Simulation summary

We ran DFT-LDA on MoP (P-6m2, hexagonal) (-2% (11-20) biaxial strain) and found that its DOS within ~0.2 eV of E_F is 0.418 states/eV per atom and its ⟨v_F⟩ is 5.899 10⁵ m/s.
When CdZrN2 (I41/amd) is calculated with HSE06 hybrid DFT, the calculated smallest valence-to-conduction band gap at the same k-point is 2.821 eV and the hole conductivity effective mass (directional harmonic mean) is 0.532 m_e.
When SrTi3O7 (P21/m) (-1% uniaxial strain along [100]) is calculated with r2SCAN meta-GGA, the hole conductivity effective mass (directional harmonic mean) is 2.268 m_e, the strain energy per atom is 0.750 meV atom⁻¹ and the uniaxial stress (tension positive) is -1.753 GPa.
We ran G0W0+BSE on LaScAl₂O₆ (P-3m1, trigonal) (remark: doubtful) and found that its lowest direct exciton binding energy is 0.640 eV.
We ran r2SCAN+rVV10 on C6H8Cl2N2Ni (P2/c) (at 4.5 GPa) and found that its length of lattice vector a is 6.358 Å, its lattice parameter b is 9.866 Å, its cell length c is 6.244 Å, its density is 2.270 g/cm³, its mean nearest-neighbor separation is 1.248 Å and its shortest Cl–X distance (X in the first shell) is 2.125 Å.
When BeCN₂ (I-42d, tetragonal) (+0.75% (001) biaxial strain) is calculated with PET-MAD-S 1.6 (machine-learned potential), the volume per atom is 9.6 Å^3/atom.
When VCu₃ (Pm-3m, cubic) is calculated with r2SCAN meta-GGA, the magnetic moment per atom is 0.85 μ_B/atom.
When Hf₆Al₂PN (C2/m, monoclinic) is calculated with DFT (PBEsol), the DOS within ~0.2 eV of E_F is 0.505 states/eV per atom.
When BaHTeI (P6₃mc, hexagonal) is calculated with MS-B86bl, the formation energy per atom is -1.06 eV atom⁻¹.
When LuAl₂ (P6/mmm, hexagonal) is calculated with DFT-LDA, the DOS within ~0.2 eV of E_F is 0.375 states/eV per atom and the ⟨v_F⟩ is 6.196 10⁵ m/s.
We ran rev-vdW-DF2 on SnTiPtSe6 (P312) and found that its volume per atom is 23.8 Å^3/atom.
We ran DFT (PBEsol) on YPtAlGe (Cmcm, orthorhombic) (-3% (001) biaxial strain) and found that its DOS within ~0.2 eV of E_F is 0.442 states/eV per atom, its strain energy per atom is 19.43 meV atom⁻¹ and its half-trace of the in-plane stress tensor (compression negative) is -5.857 GPa.
When Ti₃VAl₂N₂ (P-3m1, trigonal) (P-3m1-ordered, unlike-pair fraction 0%) is calculated with r2SCAN meta-GGA, the density is 4.518 g/cm³, the mean nearest-neighbor separation is 2.235 Å, the length of lattice vector a is 2.953 Å and the cell length c is 26.92 Å.
When Cr4BC (I422) (+1.6% biaxial strain in the (001) plane) is calculated with DFT (PBEsol), the DOS within ~0.2 eV of E_F is 0.867 states/eV per atom, the strain energy per atom is 8.189 meV atom⁻¹ and the half-trace of the in-plane stress tensor (compression negative) is 9.052 GPa.
When HfZr₃Pb₂As₂ (P-3m1, trigonal) (P-3m1-ordered, unlike-pair fraction 17%) is calculated with HSEsol+SOC, the calculated band-gap energy is 0.00 eV.
We ran r2SCAN meta-GGA on MgSc₂O (R-3m, rhombohedral) and found that its Debye temperature Θ_D from the average sound velocity is 475.2 K.
When Ti5WMn4 (P4/mmm) (at 12 GPa) is calculated with TASK, the DOS within ~0.2 eV of E_F is 0.962 states/eV per atom.
We ran TM on MgCdSc₃Ag (I4/mmm, tetragonal) (+2% (110) biaxial strain) and found that its DOS within ~0.4 eV of E_F is 0.993 states/eV per atom.
We ran r2SCAN meta-GGA on Nb₆AlGa (Pm-3, cubic) and found that its length of lattice vector a is 5.171 Å, its density is 7.856 g/cm³ and its mean nearest-neighbor separation is 2.637 Å.
We ran DFT (PBEsol) on HfZr₃N₄ (C2/m, monoclinic) ([100] axis strained uniaxially by +0.75%) and found that its DOS within ~0.2 eV of E_F is 0.312 states/eV per atom, its strain energy per atom is 0.663 meV atom⁻¹ and its uniaxial stress (tension positive) is 2.567 GPa.
We ran PET-OMAD-S (machine-learned potential) on BaZnSb₂ (P4/nmm, tetragonal) (+2.4% (001) biaxial strain) and found that its strain energy per atom is 7.340 meV atom⁻¹ and its half-trace of the in-plane stress tensor (compression negative) is 1.738 GPa.
When BaLa₅S₈ (I-4, tetragonal) is calculated with DFT (PBEsol), the K_0 is 77 GPa.
We ran r2SCAN meta-GGA on Zn2SnTe4 (I-42m) and found that its volume per atom is 32.5 Å^3/atom.
We ran r2SCAN meta-GGA on Nb4GaC2P (P-6m2) (at 4.5 GPa) and found that its R(589 nm) is 48.21 %, its n(589 nm) is 3.621, its Im(ñ) at 589 nm is 2.571, its n(193 nm) is 2.311 and its Im(ñ) at 193 nm is 2.275.
When YScGa₂O₆ (P-3, trigonal) is calculated with MACE-MPA-0 (machine-learned potential), the volume per atom is 12.0 Å^3/atom.
We ran DFT (PBEsol) on Sc₂Al₃InN₆ (P1, triclinic) and found that its volume per atom is 12.4 Å^3/atom.
When Sr₃Ta₂TiO₉ (P-3m1, trigonal) (uniaxial strain ∥ [11-20]: -2.4%, transverse dimensions constant) is calculated with PBEsol+D3(BJ)-ATM, the DOS within ~0.4 eV of E_F is 0.206 states/eV per atom, the strain energy per atom is 7.513 meV atom⁻¹ and the uniaxial stress (tension positive) is -8.314 GPa.
We ran BEEF-vdW on In₂CN₂O₂ (P6₃/mmc, hexagonal) and found that its calculated smallest valence-to-conduction band gap at the same k-point is 1.764 eV.
We ran DFT-LDA on NaAuTe (P63/mmc) and found that its Hill-averaged shear modulus G_H is 15.65 GPa, its VRH Young's modulus is 41.92 GPa, its stiffness matrix element C11 is 123.8 GPa, its stiffness matrix element C12 is 81.78 GPa, its stiffness matrix element C13 is 20.21 GPa and its stiffness matrix element C33 is 29.93 GPa.
We ran DFT (PBEsol) on Fe₅Pt₄Ni (P4/mmm, tetragonal) ([001] axis strained uniaxially by +0.75%) and found that its DOS within ~0.2 eV of E_F is 0.676 states/eV per atom, its spin polarisation near the Fermi level is -39.91 %, its largest local magnetic moment (spin contribution) is 2.880 Bohr magnetons and its uniaxial stress (tension positive) is 1.727 GPa.
When Li3In2 (R-3m) (+0.5% biaxial strain in the (0001) plane) is calculated with r2SCAN meta-GGA, the length of lattice vector a is 4.752 Å, the cell length c is 14.58 Å, the density is 4.377 g/cm³, the mean nearest-neighbor separation is 2.840 Å, the shortest Li–X distance (X in the first shell) is 2.773 Å and the d_max from Li to its first coordination shell is 3.309 Å. Experiment gives unstrained Li3In2 (R-3m) a = 4.748, c = 14.74 Å (diffraction).
We ran r2SCAN meta-GGA on BaAg₂C₂O₆ (P-3, trigonal) (keeping the PbAg₂C₂O₆ lattice) and found that its m_e* is 0.69 m_e.